First-principles data

Formula, Symmetry, Case, Method, Result, experiment
CrB-type VB, -, -, DFT-PBE, a-axis length 3.045 angstrom; cell length b 8.034 angstrom; unit cell dimension c 2.966 angstrom; density ρ 5.654 g cm⁻³; mean distance to the closest neighbouring atom 2.011 angstrom; shortest nearest-neighbor distance 1.789 angstrom, "a = 3.1, b = 8.17, c = 2.98 Å (diffraction, on the paper's own axes), density 5.44 g/cm³ (CrB type, pycnometry)"
orthorhombic Al₂Ga₂SbAs₃, Cmm2, -, MACE-MPA-0+D3(BJ) (machine-learned potential), volume 24.1 Å³/atom, -
tetragonal PbSnO₂, P4/nmm, "two-dimensional (2D) nanosheet, N = 2 layers", DFT (LDA), ionization potential (IP) 5.51 eV, -
(0 1 0)-oriented monoclinic AuCuIn₂O₄ surface, C2/m, slab thickness = 5.0 Å, DFT-PBEsol, mean distance to the closest neighbouring atom 1.961 angstrom; film thickness t from the outermost nuclear positions 3.372 angstrom; shortest nearest-neighbor distance 1.823 angstrom, -